compound; space group; system; lab value; method; RI at 589 nm (incl. excitons)
Y₂O₂Se; P3̄m1; -; -; HSE06+BSE; 2.401
CdMg₃O₄; Pmm2; -; -; HSE06+BSE; 1.944
ZnMg₃O₄; Pm3̄m; -; -; G0W0+BSE; 1.815
Ca2MgCdO4; Cmmm; -; -; HSE06+BSE; 2.131
Cs2Mg2Si2O7; P-31m; -; -; HSE06+BSE; 1.905
CdMgO₂; Pmmn; in the unit cell of MgZnO₂; -; HSE06+BSE; 2.050
Ba2PSbO6; Fm-3m; -; -; HSE06+BSE; 2.460
Sc₂La₄O₉; P3m1; in the unit cell of La₄Y₂O₉; -; HSE06+BSE; 2.219
h-MgO; P6₃/mmc; at 8 GPa; MgO (Fm-3m) at ambient pressure: refractive index = 1.71 (at 2000 nm); HSE06+BSE; 1.776
Mg₂NBr; R3̄m; -; -; HSE06+BSE; 2.398
GaGeO₃; P3̄1m; -1.2% [112̄0] uniaxial strain; -; HSE06+BSE; 1.967
Sr₂SiO₄; I4/mmm; in the unit cell of Ca₂SiO₄; unstrained Sr2SiO4 (monoclinic, P21/c): refractive index = 1.728 (at 589 nm, least principal value); HSE06+BSE; 2.000
CdI2-type MgCl₂; -; -; MgCl2 (R-3m): refractive index = 1.675 (at 589 nm); HSE06+BSE; 1.876
AlLiC; F4̄3m; -; -; HSE06+BSE; 2.849
rhombohedral perovskite AlLaO₃; -; +0.8% equibiaxial strain in (101̄0); unstrained AlLaO3 (R-3c): refractive index = 2 (at 1240 nm, spectroscopic ellipsometry); HSE06+BSE; 2.160
AlB2N3; Imm2; +2% biaxial strain in the (010) plane, other dimensions held; -; HSE06+BSE; 2.218
Li2CaGeSe2S2; Fmm2; -; -; G0W0+BSE; 2.454
HZnOF; Pnma; under +1.5% shear between [100] and [010]; -; HSE06+BSE; 1.723
wurtzite GaN; P63mc; +1.5% shear strain between [0001] and [1-100]; unstrained GaN (wurtzite, P63mc): refractive index = 2.3 (infrared); HSE06+BSE; 2.462
YCuS2; P3m1; -; -; HSE06+BSE; 3.091
AlBiO₃; R3̄c; -; -; HSE06+BSE; 2.748
LuOBr; P4/nmm; in the unit cell of LaOBr; -; HSE06+BSE; 2.197
Ruddlesden-Popper ZrBa₂O₄; -; at 9 GPa; -; HSE06+BSE; 2.178
Ba2HFI2; P-4m2; +1.6% uniaxial strain along [110]; -; HSE06+BSE; 2.252
Si₃GeO₈; Pmmm; -; -; HSE06+BSE; 1.826
ZnBeS₂; P4̄m2; -1.5% [001] uniaxial strain; -; HSE06+BSE; 2.582
Ga₃AlSr₄O₁₀; Fmm2; -; -; HSE06+BSE; 1.933
A-type Y2O3; P-3m1; +1.6% biaxial strain in the (0001) plane; unstrained Y2O3 (Ia-3): refractive index = 1.92 (at 589 nm); HSE06+BSE; 2.173
InTlK₂Br₄; P2/m; -; -; G0W0+BSE; 2.004
LaAlGa2O6; R-3; -; -; HSE06+BSE; 1.929
BN; F4̄3m; uniaxial [001] strain of +2.4%, laterally clamped; unstrained BN (cubic, F-43m): refractive index = 2.11 (at 500 nm, 298 K); HSE06+BSE; 2.263
Ga₂O₃; R3̄; -; Ga2O3 (β, C2/m): refractive index = 1.9 (approximate, near infrared); G0W0+BSE; 2.007